First-principles data

Q: What does rVV10 give for hexagonal Tc₂N (space group P6₃/mmc)?
A: The DOS within ~0.2 eV of EF is 0.536 states/eV per atom.

Q: What does DFT (PBE) give for rhombohedral neodymium aluminate (fixed LaAlO₃ cell)?
A: The magnetization M is 0.60 μB per atom.

Q: What does DFT (PBEsol) give for tetragonal ordered ZnS₀.₅Te₀.₂₅Se₀.₂₅ (space group P-4m2)?
A: The crystallographic density Dx is 5.009 g/cm3, the mean nearest-neighbour (NN) spacing is 2.394 Å, the cell length a is 3.976 Å, the lattice constant c is 22.32 Å and the average distance from the Zn site to its 4 nearest neighbors is 2.432 Å.

Task: estimate the DFT-LDA result for a two-dimensional structure of TiSeTe (remark: doubtful: it includes the strain energy of another functional's geometry).
Answer: ΔEf -0.71 eV/atom

Q: What does r2SCAN+D3(BJ) give for triclinic Li₄TeO₅ (space group P-1) (under biaxial strain of -3% in the (010) plane)?
A: The theoretical Eg^dir is 3.802 eV.

Q: What does PET-OMAD-S (machine-learned potential) give for orthorhombic NbWO₅ (space group Amm2)?
A: The GH is 68.57 GPa, the E_Hill is 185.0 GPa, the highest zone-center phonon frequency of the computed cell is 750.9 cm-1, the νH is 0.349, the polycrystalline longitudinal sound velocity is 6.861 km s⁻¹ and the transverse sound velocity vt of the polycrystalline aggregate is 3.305 km s⁻¹.

Measurements on SrTiO3 (perovskite, Pm-3m) find a band gap of 3.25 eV (indirect).
Q: What does GW (G0W0@LDA) give for tetragonal strontium titanate (space group P4mm)?
A: The theoretical band-gap energy is 3.48 eV.

Q: What does DFT (PBE) give for orthorhombic La₂Fe₃C₆ (space group Cmmm)?
A: The magnetization M is 0.19 μB per atom.

Task: estimate the SCAN result for AlGaN2 (space group P3m1).
Answer: volume 10.9 Å³ per atom

Q: What does SevenNet-l3i5 (machine-learned potential) give for trigonal SnPb₂Se₂Te (space group P-3m1)?
A: The volume is 30.9 Å³ per atom.

Q: What does AM05 give for orthorhombic ordered Cd₀.₅Mg₀.₅S₀.₇₅Te₀.₂₅ (space group Pmmm) (pressurized to 4 GPa)?
A: The volume is 20.1 Å³ per atom.

Task: estimate the RPBE result for hexagonal ZrMo₂N₃ (space group P6₃22) (under biaxial strain of +2.4% in the (11-20) plane).
Answer: DOS within ~0.4 eV of EF 0.395 states/eV per atom

In the lab, Rh (Fm-3m) shows a volume of 13.75 Å³/atom (diffraction).
Task: estimate the rSCAN result for fcc rhodium.
Answer: volume 13.9 Å³ per atom

Task: estimate the GFN1-xTB (tight binding) result for trigonal ordered W₀.₅Mo₀.₅S₀.₅Se₁.₅ (space group P3m1) (under biaxial strain of -2% in the (0001) plane).
Answer: theoretical band-gap energy 1.25 eV

Task: estimate the DFT (PBE) result for PrFe4As2 (space group P42/mnm).
Answer: cell length a 7.573 Å and lattice constant c 3.798 Å

Task: estimate the PBE+D3(BJ) result for monoclinic InGaAlP₃ (space group Cm) (ε_[010] = +1%, uniaxial).
Answer: effective mass of electrons 0.38 m_e

Measurements on unstrained SiO2 (P42/mnm) find a highest zone-centre phonon of 966.2 cm⁻¹ (Raman).
Q: What does CHGNet 0.3.0 (machine-learned potential) give for β-quartz silica (ε_[0001] = -0.5%, uniaxial) (remark: without LO-TO splitting)?
A: The highest Γ-point phonon frequency is 1135 cm-1.

When unstrained Mg0.25Zn0.75Te (alloy, F-43m) is measured, the band gap is 2.4 eV (UV-vis-NIR transmittance).
Task: estimate the r2SCAN meta-GGA result for orthorhombic ordered Mg₀.₂₅Zn₀.₇₅Te (space group Amm2) (under biaxial strain of +0.75% in the (001) plane).
Answer: theoretical Eg^dir 1.741 eV

Q: What does MACE-MPA-0+D3(BJ) (machine-learned potential) give for tetragonal Pb₂CO₂ (space group I-4m2)?
A: The ΔEf is 0.12 eV/atom.

Task: estimate the DFT-LDA result for γ-molybdenum monocarbide (space group P-6m2) (ε_[0001] = +0.5%, uniaxial).
Answer: DOS within ~0.2 eV of EF 0.209 states/eV per atom, mean Fermi speed 5.691 10⁵ m/s, elastic strain energy 0.552 meV/atom and stress along the uniaxial loading direction (positive for tension) 4.235 GPa

Task: estimate the DFT (PBE) result for GaAlNAs (space group P3m1) (-1% biaxial strain in the (0001) plane).
Answer: volume 16.9 Å³ per atom

Q: What does DFT (PBEsol) give for epsilon-FeSi-type nickel monosilicide (ε_[001] = +2.4%, uniaxial)?
A: The DOS within ~0.2 eV of EF is 0.321 states/eV per atom, the elastic strain energy is 2.026 meV/atom and the stress along the uniaxial loading direction (positive for tension) is 1.860 GPa.

Task: estimate the DFT (PBEsol) result for CuPt-ordered Al₀.₅Ga₀.₅As.
Answer: bulk modulus 72 GPa

Measurements on LaZn2 (Imma) find a volume of 23.00 Å³/atom (diffraction).
Q: What does MACE-MPA-0 (machine-learned potential) give for LaZn2 (space group Imma)?
A: The volume is 22.8 Å³ per atom.